Simulation summary

r²SCAN predicts that CrVO4-type GaPO4 has an electronic permittivity of 3.09, a lowest optical vibration of 114 cm⁻¹, a highest vibration at Γ, with the longitudinal shift of 1223 cm⁻¹ and a polar coupling factor 1/ε∞ − 1/ε0 of 0.222. Experimentally, GaPO4 (P3121) has an electronic permittivity of 2.57 (optical).

r²SCAN gives Y3AlO in Pm-3m a plasma energy in r2SCAN of 4.01 eV, a resistivity at 300 K of a square wire 8 nm wide in r2SCAN of 49.2 μΩ cm, a phonon-limited resistivity at 77 K by Ziman's formula in r2SCAN of 4.52 μΩ cm, a rise of the phonon-limited resistivity with temperature at 300 K in r2SCAN of 0.38 % per K, a Drude lifetime of the electrons at 300 K in r2SCAN of 9.7 fs and a ratio of the highest to the lowest resistivity by direction in r2SCAN of 1.

a learned potential, Reuss's bound at 300 K, on a structure that the potential relaxed and DFT didn't predicts that Zr3Nb2Sn4 in P63/mcm has a Reuss bulk modulus at 300 K by a learned potential of 125.4 GPa.

an independent-particle absorption spectrum (r²SCAN, shifted to HSE06's gap) predicts that AgKO2 in Cmcm has an electronic permittivity by independent particles of 4.02, a long-wave birefringence by independent particles of 0.695, a long-wave refractive index by independent particles of 2.00, a Abbe number of 11.2 and a calculated height of the onset of absorption above the band gap of 0.62 eV.